With PET-OMat-S (machine-learned potential), we obtain for ZrMoN2 [P-3m1] (+3% biaxial strain in the (11-20) plane) a volume of 11.6 Å³/atom.

Calculations on face-centered cubic Pt with GFN1-xTB (tight binding) yield a volume of 17.3 Å³/atom. In experiments on it, the volume is 15.09 Å³/atom (diffraction).

With PET-OMAD-S (machine-learned potential), we obtain for Y₃Sn₆N₁₁ [P4bm] a volume of 16.0 Å³/atom.

Calculations on Ag₂In₂Bi [Cm] with DFT-LDA (remark: doubtful: it relaxed to a cell whose proportions differ from the given one's by over 8%) yield a volume of 22.1 Å³/atom.